Computed values

## perovskite cadmium titanate (Pnma, no. 62)
PBEsol results
atomic volume: 10.9 A^3/atom
experiment: CdTiO3 (Pna21): volume 11.03 Å³/atom (diffraction)

## Ag3CeBi2 (P-3m1)
LDA results
atomic volume: 22.7 A^3/atom